Computed values

Task: estimate the hybrid DFT (HSE06) result for Am6MnSi2S14 (P3).
Answer: theoretical minimum direct band gap 0.83 eV

Q: What does hybrid DFT (HSE06) give for AlRb2H2F3 (Cmmm)?
A: The theoretical minimum direct band gap is 5.75 eV and the theoretical SOC-corrected band gap is 5.75 eV.

Q: What does hybrid DFT (HSE06) give for SrZr4(PO4)6 (R-3)?
A: The theoretical minimum direct band gap is 6.42 eV and the theoretical SOC-corrected band gap is 6.42 eV.

Q: What does hybrid DFT (HSE06) give for B4O5F2 (C2/m)?
A: The theoretical minimum direct band gap is 7.21 eV and the theoretical SOC-corrected band gap is 7.18 eV.

Task: estimate the hybrid DFT (HSE06) result for C17H16N4S (P-1).
Answer: theoretical minimum direct band gap 2.54 eV and theoretical SOC-corrected band gap 2.48 eV

Task: estimate the r2SCAN+U result for CuTiP2O8 (P21/m).
Answer: theoretical minimum direct band gap 2.61 eV

Q: What does hybrid DFT (HSE06) give for TiCoBi2O6 (R3)?
A: The theoretical minimum direct band gap is 3.65 eV and the theoretical SOC-corrected band gap is 3.15 eV.

Q: What does DFT (r2SCAN) give for K2GeF8 (C2/m)?
A: The theoretical minimum direct band gap is 3.69 eV.

Experimentally, VMnBiO5 (P-1) has a band gap of 1.8 eV (powder, diffuse reflectance).
Task: estimate the hybrid DFT (HSE06) result for VMnBiO5 (P-1).
Answer: theoretical minimum direct band gap 3.14 eV and theoretical SOC-corrected band gap 3.04 eV

Task: estimate the hybrid DFT (HSE06) result for GaBF4 (Pnma).
Answer: theoretical minimum direct band gap 6.14 eV and theoretical SOC-corrected band gap 6.13 eV

Q: What does hybrid DFT (HSE06) give for VBeKSe3 (Cmcm)?
A: The theoretical minimum direct band gap is 1.25 eV.

Task: estimate the hybrid DFT (HSE06) result for CoNaAsO4 (R-3).
Answer: theoretical minimum direct band gap 4.05 eV